With HISS+SOC, we obtain for CHN5O3 (space group Cc, no. 9) a computed minimum direct energy gap of 5.191 eV. Calculations on GeP2O6F2 (space group P-3, no. 147) with DD-r2SCANH yield a computed minimum direct energy gap of 10.18 eV. Calculations on TiNbSnS6 (space group P-31c) (on the lattice of HfNbSnS6) with rev-vdW-DF2 (remark: doubtful: the average over energy may be far from the value at the Fermi level itself, and can even change the other way) yield a DOS within ~0.4 eV of E_F of 0.277 states/eV per atom. With PET-MAD-S 1.6 (machine-learned potential), we obtain for ordered Mg0.5Cd0.5Se (space group Amm2, no. 38) (constrained to the MgCdTe2 lattice) a K_0 of 11 GPa. Calculations on As4Se2S3 (space group C2/c, no. 15) (-2.4% uniaxial strain parallel to [100]) with r2SCAN+rVV10 yield a computed energy gap of 0.79 eV. With r²SCAN, we obtain for Ru11Si5 (space group Pm-3m, no. 221) a computed energy gap of 0.00 eV. With HSE, we obtain for TaLaCa2O6 (space group R-3, no. 148) a computed minimum direct energy gap of 5.580 eV, a shear modulus (VRH average) of 67.11 GPa, a Hill Young's modulus E_H of 172.7 GPa, an elastic stiffness coefficient c11 of 252.7 GPa, an elastic stiffness coefficient c12 of 112.1 GPa and an elastic stiffness coefficient c13 of 74.19 GPa. Calculations on ordered TiSi1.25Ge0.75 (space group Cm, no. 8) with GGA-PBEsol yield an E_form of -0.60 eV atom⁻¹. Calculations on SeS (space group P1) (at 3 GPa) with MGGAC (remark: doubtful) yield a directionally averaged hole effective mass (harmonic mean) of 0.480 m_0. With MACE-MPA-0 (machine-learned potential), we obtain for RuPdEuGe2 (space group I-4m2, no. 119) an elastic stiffness coefficient c44 of 47.30 GPa, a Poisson's ratio from the Hill-averaged bulk and shear moduli of 0.301, an isotropic aggregate V_P of 4.014 km/s, a v_t (polycrystal) of 2.143 km/s and a θ_D from elastic constants of 266.4 K. With rev-vdW-DF2, we obtain for TiSnZrS3Se3 (space group R3) an E_form of -1.03 eV atom⁻¹. With GGA-PBEsol, we obtain for PbCoRh2 (space group I4/mmm, no. 139) a softest optical mode frequency at q = 0 (negative if unstable) of 129.9 1/cm. With HSE06+D3(BJ), we obtain for C14H9I (space group Pnma, no. 62) (under an applied pressure of 3 GPa) a computed minimum direct energy gap of 3.220 eV. With PET-OMat-S (machine-learned potential), we obtain for FeCuMg2O3Se (space group P4/nmm, no. 129) an average volume per atom of 13.6 Å³ per atom. Calculations on BiMgKI6 (space group P312, no. 149) with MACE-MPA-0 (machine-learned potential) yield a shear modulus (VRH average) of 3.80 GPa, a Hill Young's modulus E_H of 9.97 GPa, an elastic stiffness coefficient c11 of 20.28 GPa, an elastic stiffness coefficient c12 of 9.58 GPa, an elastic stiffness coefficient c13 of 5.09 GPa and an elastic stiffness coefficient c33 of 8.50 GPa. Calculations on GaS (gallium(II) sulfide) (space group R-3m, no. 166) (+2.4% uniaxial deformation along [11-20], cell otherwise fixed) with r2SCAN+D3(BJ) (remark: doubtful) yield an electron effective mass m* of 0.22 m_0. With MACE-MPA-0 (machine-learned potential), we obtain for ordered Mg0.2Zn0.8S0.8Te0.2 (space group I-4m2, no. 119) an elastic stiffness coefficient c44 of 29.73 GPa, a Poisson's ratio from the Hill-averaged bulk and shear moduli of 0.328, an isotropic aggregate V_P of 4.688 km/s, a v_t (polycrystal) of 2.374 km/s and a θ_D from elastic constants of 280.8 K. With GGA-PBEsol, we obtain for IrCr5 (space group P4/mmm, no. 123) (ε_biax = +1.5% in the (001) plane) an average volume per atom of 11.9 Å³ per atom. Calculations on Co3FeSi2 (space group C2/m, no. 12) with PBEsol+DMFT yield a computed energy gap of 0.00 eV. With r2SCAN+rVV10, we obtain for Re2HfS3Se2Te (space group Cm, no. 8) ((001) in-plane biaxial strain of -2.4%, no out-of-plane cell relaxation) a directionally averaged hole effective mass (harmonic mean) of 1.498 m_0 and a mean in-plane normal stress in the tension-positive convention of -5.583 GPa. With DFT-LDA, we obtain for ordered W0.75Mo0.25Ge0.5Si1.5 (space group Pm, no. 6) a DOS within ~0.4 eV of E_F of 0.162 states/eV per atom. Calculations on C20F18 (space group C2, no. 5) with r2SCAN+D4 yield an E_form of -0.93 eV atom⁻¹. Calculations on anatase TiO2 (space group I41/amd) (-1.5% uniaxial strain along [100]) with MACE-MPA-0 (machine-learned potential) yield an average volume per atom of 11.8 Å³ per atom. Measurements on unstrained TiO2 (I41/amd) find a volume of 11.36 Å³/atom (diffraction). With r2SCAN+D3(BJ), we obtain for ScTi2As (space group Cmcm) a computed energy gap of 0.00 eV. Calculations on SnAg3F7 (space group R3m, no. 160) with r²SCAN yield a ρ of 6.248 g/cm³, an average nearest-neighbor distance of 2.146 Å, a lattice parameter along the a axis of 7.291 Å, a lattice constant c of 9.963 Å and a mean Sn-site bond distance (CN = 7) of 2.045 Å. Calculations on Ni5PdPtCo (space group P4/mmm, no. 123) (-1% uniaxial strain parallel to [110]) with GGA-PBEsol yield a net spin moment of 0.70 μB per atom. With rSCAN, we obtain for ordered CuIn0.5Al0.5SSe (space group P1, no. 1) a directionally averaged hole effective mass (harmonic mean) of 0.526 m_0. Calculations on cinnabar (HgS) (space group P3221) (at 1.5 GPa) with optPBE-vdW yield a directionally averaged hole effective mass (harmonic mean) of 1.225 m_0. With HSE, we obtain for CoIr2Nb (space group P4/mmm, no. 123) a DOS within ~0.2 eV of E_F of 0.283 states/eV per atom, an average Fermi velocity of 6.425 10⁵ m/s, a shear modulus (VRH average) of 202.7 GPa, a Hill Young's modulus E_H of 501.9 GPa, an elastic stiffness coefficient c11 of 531.9 GPa and an elastic stiffness coefficient c12 of 195.7 GPa. Calculations on NiCoCaSi2 (space group Imma, no. 74) with GGA-PBEsol yield an E_form of -0.68 eV atom⁻¹. Calculations on Ba3GeS4 (space group P4/mmm, no. 123) (constrained to the Ba3SnS4 lattice) with GGA-PBEsol yield a directionally averaged hole effective mass (harmonic mean) of 0.383 m_0. Calculations on InCu2AgCo2 (space group P-6m2, no. 187) with AM05 (remark: doubtful: it includes the strain energy of another functional's geometry) yield an E_form of 0.35 eV atom⁻¹.